DFT results

Experiment gives Ni3Fe (Pm-3m) a = 3.545 Å (diffraction). We ran PBEsol on L12 Ni₃Fe [Pm3̄m, cubic] and found that its unit-cell edge length a is 3.487 Å, its volumetric mass density is 9.086 g cm⁻³ and its average nearest-neighbor distance ⟨dNN⟩ is 2.465 Å.
We ran SevenNet-l3i5 (machine-learned potential) on BaLaAlO4 [I4mm] (remark: doubtful: it relaxed to a cell whose proportions differ from the given one's by over 8%) and found that its E_form is -3.05 eV per atom.
When β-Si₃N₄ (initially P63/m) is calculated with vdW-DF-C09, the total energy with respect to the P31c structure is -1.63 meV atom⁻¹.
We ran PBE+D3(BJ) on WMoTe4 [P-6m2] (remark: doubtful) and found that its hole conductivity effective mass (directional harmonic mean) is 1.383 m_e.
We ran PET-MAD-S 1.6 (machine-learned potential) on In₆P₅As [C222, orthorhombic] (-0.8% (001) biaxial strain) (remark: without LO-TO splitting) and found that its top zone-centre optical mode is 327 cm^-1.
When a 2D sheet of Sb₂Te₃ (uniaxial strain εxx = -0.8%, x ∥ shortest lattice vector) is calculated with PBEsol, the electron affinity χ is 4.22 eV.
We ran PBEsol on a 2D sheet of MnBi₂Te₄ (under an in-plane biaxial strain of +3%) and found that its average nearest-neighbor distance ⟨dNN⟩ is 2.986 Å, its thickness between the outermost atoms is 10.42 Å, its d_min(Te–first shell) is 2.917 Å and its maximum first-shell bond length around tellurium is 3.037 Å.
When Sr₆N₂BiSb [Fm3̄m, cubic] is calculated with r2SCAN, the ν (Hill average) is 0.174, the polycrystalline longitudinal sound velocity is 4.467 km/s, the aggregate shear-wave velocity VS is 2.807 km/s and the Debye temperature from elastic wave velocities is 301.8 K.
When AlAs (zinc blende, F-43m) is measured, the highest zone-centre phonon is 363 cm⁻¹ (Raman). We ran PBE on wurtzite AlAs [P6₃mc, hexagonal] (remark: without LO-TO splitting) and found that its top zone-centre optical mode is 350 cm^-1.
We ran PBEsol on ordered Ba₀.₅Sr₀.₅HfO₃ [P4/mmm, tetragonal] (-1% (001) biaxial strain) and found that its average volume per atom is 13.9 Å³/atom.
When ZnSn₂GeO₄ [Cm, monoclinic] (at p = 8 GPa) is calculated with rev-vdW-DF2, the average volume per atom is 13.4 Å³/atom.
We ran MS2 on SbNbS₄ [P6̄m2, hexagonal] ((0001)-plane biaxial strain: +2%, cell clamped out of plane) and found that its density of states within about 0.2 eV of the Fermi energy is 0.697 states/eV per atom.
We ran r2SCAN on ordered Ge₀.₅Si₀.₅O₂ [Imm2, orthorhombic] (at p = 7.5 GPa) and found that its unit-cell edge length a is 5.369 Å, its unit cell dimension b is 7.711 Å, its c-axis length is 9.022 Å, its volumetric mass density is 2.929 g cm⁻³ and its average nearest-neighbor distance ⟨dNN⟩ is 1.620 Å.
We ran PBEsol on CuLaC₂O₆ [R3̄, rhombohedral] and found that its average volume per atom is 11.7 Å³/atom.
We ran PBE+D3(BJ) on MoSSe [P3m1, trigonal] and found that its average volume per atom is 18.5 Å³/atom.
We ran rigid-ion Morse (force field) on Sr₂ZrSnO₆ [I4/m, tetragonal] ((100)-plane biaxial strain: +1.5%, cell clamped out of plane) and found that its strain energy per atom is 7.127 meV atom⁻¹ and its average in-plane stress (tensile positive) is 5.319 GPa.
Measurements on ZnAl2O4 (Fd-3m) find a highest zone-centre phonon of 758 cm⁻¹ (single crystal, Raman). We ran PBE on ZnAl2O4 spinel [Fd-3m] (remark: without LO-TO splitting) and found that its top zone-centre optical mode is 739 cm^-1.
We ran PBE on AuInSSe [R3m] (at 4 GPa) and found that its density of states within about 0.2 eV of the Fermi energy is 0.454 states/eV per atom and its average Fermi velocity is 5.545 10⁵ m/s.
We ran BLYP on Hf3Si3N8 [R3] and found that its hole conductivity effective mass (directional harmonic mean) is 1.537 m_e.
In the lab, CdSe0.4Te0.6 (alloy) shows a band gap of 1.32 eV (minimum of gap versus composition). We ran HSE06 on ordered CdSe₀.₄Te₀.₆ [I4̄m2, tetragonal] and found that its calculated band gap Eg is 1.43 eV.
When TlPbI₂Br [P2₁/m, monoclinic] is calculated with PBEsol, the minimum nearest-neighbour distance for Pb is 2.909 Å.
We ran PBE on V₂C [P3̄m1, trigonal] (in the Ta₂C lattice) and found that its density of states within about 0.2 eV of the Fermi energy is 1.030 states/eV per atom, its average Fermi velocity is 1.545 10⁵ m/s, its direction-averaged ρλ is 19.95 10⁻¹⁶ Ω m² and its basal-plane ρλ is 18.95 10⁻¹⁶ Ω m².
When Ni3Mn (Pm-3m) is measured, the volume is 11.60 Å³/atom (diffraction). When Cu3Au-type Ni₃Mn is calculated with PBEsol, the average volume per atom is 10.8 Å³/atom.
We ran LDA on TiS2 [P-3m1] (+2.4% biaxial strain in the (0001) plane) (remark: doubtful) and found that its density of states within about 0.2 eV of the Fermi energy is 0.184 states/eV per atom.
When LaV₃O₉ [P2₁/m, monoclinic] is calculated with PBE+U, the maximum local spin moment is 0.000 Bohr magnetons.
When ScTi2V [Pmm2] is calculated with PET-OMat-S (machine-learned potential), the average volume per atom is 17.8 Å³/atom.
We ran PBEsol on RuCo₂Ni₂Si₁₀ [R3m, rhombohedral] and found that its average volume per atom is 13.1 Å³/atom.
We ran GLLB-SC on ordered Al₀.₅Ga₀.₅Sb [P3m1, trigonal] and found that its calculated minimum direct band gap is 0.624 eV.
When ordered Cd₀.₅Zn₀.₅S₀.₂₅Se₀.₇₅ [Pm, monoclinic] is calculated with Stillinger-Weber (force field), the average volume per atom is 24.4 Å³/atom.
When Ruddlesden-Popper Sr₃Fe₂O₆ (+2.4% (110) biaxial strain) is calculated with rigid-ion Morse (force field), the average volume per atom is 14.5 Å³/atom.
We ran GFN1-xTB (tight binding) on Ti₂Pt₃S₂Se₈ [P3̄m1, trigonal] and found that its calculated band gap Eg is 0.00 eV.
Measurements on unstrained InTe (Fm-3m) find a volume of 29.22 Å³/atom (diffraction). We ran PET-OMat-S+D3(BJ) (machine-learned potential) on InTe [P6̄m2, hexagonal] (+0.75% (0001) biaxial strain) and found that its average volume per atom is 35.6 Å³/atom.